DFT results

Calculations on ordered Ga₀.₅Al₀.₅Sb (space group F4̄3m, no. 216) with HSE06@PBE yield a calculated band-gap energy of 1.06 eV.

With HSE06, we obtain for ordered Sc₀.₇₅In₀.₂₅N (space group Cmmm, no. 65) (-1.2% biaxial strain in the (001) plane) a calculated band-gap energy of 1.78 eV.

With PBE, we obtain for Ta₃Ge₄Si₂ (space group C222, no. 21) (-1% uniaxial strain along [001]) a calculated band-gap energy of 0.00 eV.

With HSE06@PBE, we obtain for ordered LiTa₀.₅Nb₀.₅O₃ (space group R3, no. 146) a calculated band-gap energy of 5.46 eV.

Calculations on Ti₄AlC₂Bi (space group P6̄m2, no. 187) with PBEsol yield a calculated band-gap energy of 0.00 eV.

With HSE06@PBE, we obtain for Ga7AlN8 (space group P-4m2) a calculated band-gap energy of 3.25 eV.

With LDA, we obtain for HgZnTe2 (space group P-4m2) (-2.25% uniaxial strain along [110], other dimensions held) a calculated band-gap energy of 0.00 eV.

Calculations on ordered Cd₀.₅Hg₀.₅BeS₂ (space group P3m1, no. 156) with HSE06@PBE yield a calculated band-gap energy of 1.90 eV.

Calculations on CuSbCl₄ (space group P2/m, no. 10) with HSE06 yield a calculated band-gap energy of 1.49 eV.

Calculations on wurtzite ZnO (space group P63mc) with LDA (VWN) yield a calculated band-gap energy of 0.74 eV. Experimentally, it has a band gap of 3.2 eV (bulk).

Calculations on Nb₃S₄ (space group P6₃/m, no. 176) with PBE yield a calculated band-gap energy of 0.00 eV. In experiments on Nb3S4 (P63/m), the band gap is 0 eV (a metal, no gap).

Calculations on LiGaO2 (space group P4mm) with HSEsol yield a calculated band-gap energy of 1.64 eV. In experiments on LiGaO2 (orthorhombic, Pna21), the band gap is 5.6 eV.

With HSE06, we obtain for ordered Cd₀.₅Zn₀.₅S (space group P3m1, no. 156) a calculated band-gap energy of 2.28 eV.

With LDA, we obtain for hexagonal GeO₂ a calculated band-gap energy of 3.13 eV. In the lab, it shows a band gap of 6.6 eV (hexagonal, quartz type).

Calculations on rhombohedral GeSe (+2% biaxial strain in the (0001) plane) with GW (G0W0@PBE) (remark: doubtful: the gap is so narrow that the bands may be crossed or inverted) yield a calculated band-gap energy of 0.12 eV. In the lab, unstrained GeSe (orthorhombic, Pnma) shows a band gap of 1.14 eV (single crystal).

With GW (G0W0@PBE), we obtain for Sb₂SeTe₂ (space group R3m, no. 160) a calculated band-gap energy of 0.22 eV. Experiment gives Sb2SeTe2 (alloy, R-3m) a band gap of 0.38 eV (4.2 K, infrared transmission).

Calculations on Ga₂InScO₆ (space group R3, no. 146) (+0.8% biaxial strain in the (0001) plane) with PBEsol yield a calculated band-gap energy of 2.42 eV.

Calculations on SnGe3Se4 (space group Pm) (-0.75% biaxial strain in the (001) plane) with HSE06@PBE yield a calculated band-gap energy of 0.81 eV.

With r²SCAN, we obtain for ScInZn₄O₇ (space group P6₃/mmc, no. 194) (+3% biaxial strain in the (0001) plane, other dimensions held) a calculated band-gap energy of 1.62 eV.

Calculations on ordered Ge₀.₅Sn₀.₂₅Si₀.₂₅O₂ (space group Pmmm, no. 47) with PBE yield a calculated band-gap energy of 1.60 eV.

With r²SCAN, we obtain for a sheet of MgAl2H8 (+1.5% biaxial strain in its plane) a calculated band-gap energy of 5.22 eV.

With PBEsol, we obtain for Ga2Al2AsP3 (space group Fmm2) a calculated band-gap energy of 1.28 eV.

With r²SCAN, we obtain for NiIr₂ (space group P3̄m1, no. 164) (on the lattice of Co2Ni) a calculated band-gap energy of 0.00 eV.

With HSE06, we obtain for PbZrSr₂O₆ (space group P4/mmm, no. 123) a calculated band-gap energy of 1.75 eV.

With PBEsol, we obtain for BiSb (space group R3m, no. 160) (+3% uniaxial strain along [0001]) a calculated band-gap energy of 0.00 eV.

Calculations on W₃Ta₂C₂N₃ (space group P3m1, no. 156) with PBEsol yield a calculated band-gap energy of 0.00 eV.

With PBE, we obtain for NbAgO₃ (space group R3c, no. 161) a calculated band-gap energy of 1.84 eV. When NbAgO3 (phase not stated) is measured, the band gap is 2.9 eV.

With HSE06@PBE, we obtain for ZrO2 (space group P42/nmc) (-2.4% uniaxial strain along [001]) a calculated band-gap energy of 5.82 eV. Experimentally, unstrained ZrO2 (tetragonal, P42/nmc) has a band gap of 5.8 eV.

With HSE06@PBE, we obtain for HfO2 (space group P42/nmc) (-1% biaxial strain in the (001) plane) a calculated band-gap energy of 6.45 eV. Experiment gives unstrained HfO2 (monoclinic, P21/c) a band gap of 5.54 eV (single crystal, optical measurement quoted from earlier work).

With optB86b-vdW, we obtain for YGaN₂ (space group P4/mmm, no. 123) a calculated band-gap energy of 0.00 eV.

With HSE06@PBE, we obtain for ordered In₀.₅Ga₀.₅S (space group P6̄m2, no. 187) a calculated band-gap energy of 1.82 eV.

Calculations on HfSrO₃ (space group P4/mbm, no. 127) (+1.5% uniaxial strain along [110]) with GLLB-SC yield a calculated band-gap energy of 6.76 eV. Measurements on unstrained HfSrO3 (cubic perovskite, Pm-3m) find a band gap of 6.1 eV.